Formula; Symmetry; Case; lab value; Functional; Remark; Result
monoclinic Ti10CuSb5; C2, monoclinic; neutral antisite Cu on the Ti sublattice (Cu_Ti) (6-fold site), 32-atom supercell, elemental reference states; -; LDA; doubtful: it includes the strain energy of another functional's geometry; formation enthalpy 1.58 eV
SrPt2In3; Cmcm; (110) surface, 13.5 Å film; -; r²SCAN; -; "average nearest-neighbour interatomic distance 2.796 Å; slab thickness d between the centres of the outermost atoms 12.53 Å; minimum interatomic distance 2.665 Å"
Pd4In3Al; R3; neutral N interstitial, 32-atom cell; -; r²SCAN; doubtful; electronic density of states near the Fermi level (within about 0.4 eV) 0.251 states/eV per atom
hexagonal BaCrS3; P6_3/mmc, hexagonal; -; -; r²SCAN; -; "electronic density of states near the Fermi level (within about 0.4 eV) 0.662 states/eV per atom; degree of spin polarisation around E_F 63.47 %; largest local spin magnetic moment μ_spin 2.320 μB"
V2Ru; P-3m1; -; -; OFR2; -; "electronic density of states near the Fermi level (within about 0.2 eV) 0.755 states/eV per atom; mean carrier speed at the Fermi energy 4.150 10⁵ m/s"
Ti4Ta4C7N; I-42m; middle pair; -; HSE06; doubtful: it includes the strain energy of another functional's geometry; defect pairing energy (negative when pairing is favourable) 0.165 eV
monoclinic FePd3Pt; Cm, monoclinic; -; -; HSE06; -; formation enthalpy -0.30 eV/atom
hexagonal Sc2Se; P6_3/mmc, hexagonal; S substitutional on Se (S_Se), 1/8 substitution; -; r2SCAN+SOC; -; electronic density of states near the Fermi level (within about 0.4 eV) 1.263 states/eV per atom
RhSn2; Fm-3m; -; RhSn2 (I4/mcm): volume = 19.37 Å³/atom (diffraction); GGA-PBEsol; -; cell volume per atom 21.0 A^3/atom
Ca3Pd4Al4; I-42m; Ni substituting for Pd, 1 in 12; -; HSE06; -; energy of substitution 1.25 eV
α-tungsten carbide; -; La substitutional on W (La_W), 1/18 substitution; -; GGA-PBEsol; doubtful: the average over energy may be far from the value at the Fermi level itself, and can even change the other way; electronic density of states near the Fermi level (within about 0.4 eV) 0.285 states/eV per atom
rhombohedral Ca3NiMnO6; R-3c, rhombohedral; -; ordered moment = 2.2 μB (for Mn, neutron powder diffraction); r²SCAN; "not the ground state; doubtful: two programs disagree under PBEsol"; largest local spin magnetic moment μ_spin 2.758 μB
triclinic Pb3TeSeBr2; P-1, triclinic; -; -; rev-vdW-DF2; doubtful: it includes the strain energy of another functional's geometry; excess enthalpy over a mechanical mixture of C2/m Pb3Te2Br2 and C2/m Pb3Se2Br2 8.389 meV/atom
cubic WMnFeAl(110) surface; F-43m, cubic; film 6.2 angstroms in thickness; -; GGA-PBEsol; -; electron work function 4.89 eV
Ga7P3AsSb3; Cm; neutral O interstitial, 42-atom cell, from the pure elements; -; MACE-MPA-0 (machine-learned potential); -; formation enthalpy -2.11 eV
Ga8PAs7; P2; Cd substituting for Ga (site 3 of 4), 1 in 16; -; PET-OMat-S+D3(BJ) (machine-learned potential); -; energy of substitution 0.89 eV
Ti3Pd5; P4/mmm; -; -; HISS; -; calculated band-gap energy 0.00 eV
tetragonal CrRh2Co(100) surface; I4/mmm, tetragonal; film 3.7 angstroms in thickness; -; GGA-PBEsol; doubtful; net spin moment 0.20 μB/atom
monoclinic ZrTi3V2Si6; Pm, monoclinic; neutral N interstitial defect (N_i), 24-atom host supercell; -; r²SCAN; -; maximum atomic displacement in the host lattice 0.399 Å
Ba2CaTaO6; C2/m; (010) surface, 8.9 Å film; -; r²SCAN; -; electron work function 5.85 eV
monoclinic Pt3Si; -; Mn substitutional on Si (Mn_Si), 1/8 substitution; -; GGA-PBEsol; -; energy of substitution 1.62 eV
monoclinic WMoSiGe3; Cm, monoclinic; -; -; GGA-PBEsol; -; bulk modulus K 195 GPa
21R-silicon carbide; -; Mn substitutional on Si (Mn_Si) (site 1 of 7), 14.3% Mn-doped; -; mBEEF; -; "total spin moment m_s of the cell 2.951 μB; largest local spin magnetic moment μ_spin 3.042 μB"
orthorhombic perovskite bismuth indate(100) surface; Pna2_1, orthorhombic; film 6.0 angstroms in thickness; -; HSE06; -; "average nearest-neighbour interatomic distance 2.079 Å; slab thickness d between the centres of the outermost atoms 5.494 Å; minimum interatomic distance 1.996 Å"